Simulation summary

DFT (LDA) gives HfW2O8 (space group #164) (remark: doubtful) a m_h* (harmonic average over directions) of 3.456 m₀.

DFT-PBEsol gives TaW2Ga (space group #40) a mean atomic volume of 15.7 Å3/atom.

MS0 gives Mn2Pd12BiSb (space group #139) (FM ordering) a magnetic moment of 0.66 μB/atom.

DFT-r2SCAN predicts that Rb2LaBiS4 (space group #10) (under an applied pressure of 2 GPa) has a computed smallest direct gap of 2.582 eV.

DFT-PBEsol predicts that MnRh2Ga (space group #139) has an electronic DOS in a window of about ±0.2 eV centered on the Fermi energy of 0.641 states/eV per atom, an average electron speed at the Fermi level of 2.191 10⁵ m/s, a spin polarization near the Fermi level of 86.29 % and a largest local magnetic moment (spin contribution) of 3.375 μ_B.

In the lab, unstrained Ba3V2O8 (R-3m) shows a volume of 15.79 Å³/atom (diffraction). PET-MAD-S 1.6 (machine-learned potential) predicts that Ba3V2O8 (space group R-3m) (+1% uniaxial strain along [1-100]) has a mean atomic volume of 15.9 Å3/atom.

DFT-r2SCAN gives BaAu (space group #62) (uniaxial ε_[010] = +1.5%, ε_⊥ = 0) a computed energy gap of 0.00 eV.

DFT-PBEsol gives Pt12FeNi2 (space group #87) a mass per unit volume of 19.48 g/cm^3, a mean distance to the closest neighbouring atom of 2.689 Å, a unit cell dimension a of 6.085 Å, a lattice parameter c of 11.57 Å and a mean bond length between the Fe site and its 12 nearest neighbours of 2.714 Å.

DFT-PBEsol predicts that SrCaTi2N4 (space group #99) (remark: without LO-TO splitting) has a top zone-centre optical mode of 824 cm⁻¹.

r2SCAN+D3(BJ) predicts that YAl2B5N8 (space group P3m1) has a mean atomic volume of 11.0 Å3/atom.

SG4 gives LiHg2TlTe4 (space group #121) an incompressibility of 30 GPa.

DFT-r2SCAN gives PuCd3 (space group #221) (remark: not the ground state) a computed energy gap of 0.00 eV.

DFT-HSE06 gives PtNi3S6 (space group R32) an electronic DOS in a window of about ±0.4 eV centered on the Fermi energy of 0.429 states/eV per atom.

AK13 gives ZrSn5N8 (space group #166) (remark: doubtful) a mean electronic dielectric constant ε_∞ of 7.445 and a directionally averaged long-wavelength refractive index of 2.729.

As measured, AuI (P42/ncm) has a bulk modulus of 18.1 GPa (295 K, synchrotron powder XRD in a diamond-anvil cell to 3.3 GPa). vdW-DF2 predicts that AuI (space group #63) has an incompressibility of 9 GPa.

DFT-PBEsol gives Sc3YN2 (space group #194) (under an applied pressure of 4 GPa) a mean atomic volume of 15.7 Å3/atom.

TM predicts that Sn3S5Te (space group P3m1) (remark: doubtful: it includes the strain energy of another functional's geometry) has a formation energy per atom of -0.47 eV atom⁻¹.

r2SCAN+D3(BJ) gives C22H18Cl2N2Pd (space group P-1) (at 4 GPa) a lowest zone-center optical phonon frequency (negative if imaginary) of 69.97 cm⁻¹.

DFT-r2SCAN gives Sc4RuCo (space group #123) ((001) plane strained biaxially by +1%) an electronic DOS in a window of about ±0.2 eV centered on the Fermi energy of 0.374 states/eV per atom, a spin polarization near the Fermi level of 62.86 % and a largest local magnetic moment (spin contribution) of 1.345 μ_B.

rev-vdW-DF2 gives ZnHg3P8 (space group C2/m) (-0.75% biaxial strain in the (100) plane) a computed energy gap of 0.00 eV.

rev-vdW-DF2 gives Bi3SbTe6 (space group R3m) a mean atomic volume of 34.2 Å3/atom.

DFT-r2SCAN predicts that Ca2TaO4 (space group I4/mmm) has a unit cell dimension a of 3.974 Å, a lattice parameter c of 11.93 Å, a mass per unit volume of 5.731 g/cm^3 and a mean distance to the closest neighbouring atom of 2.058 Å.

HSE12s gives TiV2W (space group #71) ((100) plane strained biaxially by -2%) a mean atomic volume of 14.5 Å3/atom.

MACE-MPA-0+D3(BJ) (machine-learned potential) predicts that Sn2TeS6 (space group #162) has a mean atomic volume of 23.2 Å3/atom.

When TiCo (Pm-3m) is measured, the bulk modulus is 154 GPa. SevenNet-0 (machine-learned potential) gives B2 TiCo (space group Pm-3m) an incompressibility of 170 GPa.

OFR2 predicts that TiPd2Ag4 (space group #12) (uniaxial strain ∥ [010]: +0.5%) has an electronic DOS in a window of about ±0.2 eV centered on the Fermi energy of 0.471 states/eV per atom.

r2SCAN+D3(BJ) predicts that AuCoCl3 (space group Cmc21) has a mean atomic volume of 22.8 Å3/atom.

DFT-r2SCAN predicts that Ti2MnF9 (space group #164) has a lowest zone-center optical phonon frequency (negative if imaginary) of -469.9 cm⁻¹.

PET-OMat-S (machine-learned potential) predicts that CaAuZn2Ga (space group I4mm) has a lowest zone-center optical phonon frequency (negative if imaginary) of 55.48 cm⁻¹.

PBE0-1/3 gives NiB2O4 (space group #15) (↑↑↓↓) a magnetic moment of 0.00 μB/atom.

HSE06+D3(BJ) gives Hf2TiS5Se (space group #156) (with the lattice vectors of Hf2SnS5Se) a computed smallest direct gap of 0.956 eV and a median of the energy distribution of optical transitions of 4.333 eV.

TM predicts that NiPtSi4 (space group #18) has a mean atomic volume of 14.4 Å3/atom.